Al1 Cu1 S1 Te1 (Cc, no. 9) by r²SCAN => formation energy -0.65 eV/atom
B1 C1 Nd1 Se1 (Cmce, no. 64) by r2SCAN+rVV10 => formation energy -1.13 eV/atom
stannous sulfide (P2_1/c, no. 14), non-spin-polarized by r2SCAN+rVV10 => computed band gap 0.94 eV; vs measured: SnS (orthorhombic, Pnma): band gap 1.08 eV (single crystal, 300 K, indirect, optical absorption)
Al2 Ge1 Si1 Ta2 (Amm2, no. 38) by r²SCAN => net magnetic moment 0.00 μB/atom
NbPo2 (C2/m) by r2SCAN+rVV10 => net magnetic moment 0.00 μB/atom
Ce1 O8 Th3 (Pm-3m, no. 221) by r²SCAN => density 9.30 g/cm³, energy above competing phases 7 meV/atom, cohesive energy 7.78 eV/atom
LiAgSiS3 (P21/c) by r2SCAN+rVV10 => density 3.21 g/cm³, energy above competing phases 5 meV/atom, cohesive energy 3.97 eV/atom
Al1 B1 Mg1 O24 Si10 (P1, no. 1) by HSE => computed least direct gap 6.39 eV
cadmium niobate (I-42d, no. 122) by r²SCAN => density 6.18 g/cm³, energy above competing phases 12 meV/atom, cohesive energy 5.52 eV/atom; vs measured: Cd2Nb2O7 (cubic, Fd-3m): density 6.28 g/cm³ (298 K)
beta-manganese(II) pyrovanadate (C2/m, no. 12) by r2SCAN+U => net magnetic moment 0.91 μB/atom
Cu1 K1 S4 Sc2 (Cmcm, no. 63) by r²SCAN => density 3.30 g/cm³, energy above competing phases 8 meV/atom, cohesive energy 4.84 eV/atom
As3 Cs5 O10 (P4_12_12, no. 92), neutral O monovacancy by r2SCAN+rVV10 => change of the net moment by a vacancy 0.00 μB
O7 Ru2 Sr2 (Cmc2_1, no. 36) by HSE => computed least direct gap 2.08 eV
Fe3 Sn1 (Pm-3m, no. 221) by r²SCAN => net magnetic moment 1.99 μB/atom; vs measured: Fe3 Sn1 (P63/mmc): saturation moment per atom 1.7 μB (single crystal, 2 K, SQUID magnetometry)
Cs1 N40 Si16 Ta14 W2 (Amm2, no. 38) by r²SCAN (remark: the magnetic order is undecided) => net magnetic moment 0.03 μB/atom
Ni2 Si1 Zn1 (P4/mmm, no. 123) by a learned potential, on a structure that the potential relaxed and DFT didn't => volume by a learned potential, on a structure that it relaxed and DFT didn't 11.24 Å³ per atom, formation energy by a learned potential, on a structure that it relaxed and DFT didn't -0.370 eV per atom, energy above rivals by a learned potential, on a structure that it relaxed and DFT didn't 77 meV per atom
Ag2 Ge1 Mg1 Te4(001) slab (I-42m, no. 121) by r2SCAN+rVV10 => ionization energy 5.16 eV
F1 Na1 O7 Sr7 (P2_13, no. 198) by GGA-PBEsol => net magnetic moment 0.00 μB/atom
Ba2SnO4 (P4/mmm) by r²SCAN => density 6.61 g/cm³, energy above competing phases 37 meV/atom, cohesive energy 5.25 eV/atom; vs measured: Ba2SnO4 (I4/mmm): density 6.4 g/cm³ (nanostructure, experimental, nanocrystalline powder, hydrostatic in toluene)
Ba1 Pb1 S2(010) slab (P2_1/c, no. 14) by r²SCAN => ionization energy 4.29 eV
Th3Au4Sn4 (I-42m), (101) surface by r²SCAN (remark: may be polar) => surface energy 1.01 J/m2
In4 Mg3 Se9 (C2, no. 5) by r2SCAN+rVV10 => shear modulus 16 GPa, Young's modulus 42 GPa
S1 Se1 Si2 Te2 (C2, no. 5) by r2SCAN+rVV10 => net magnetic moment 0.00 μB/atom
PaCoSi (Pnma), (210) surface, no spin by r²SCAN => work function 3.24 eV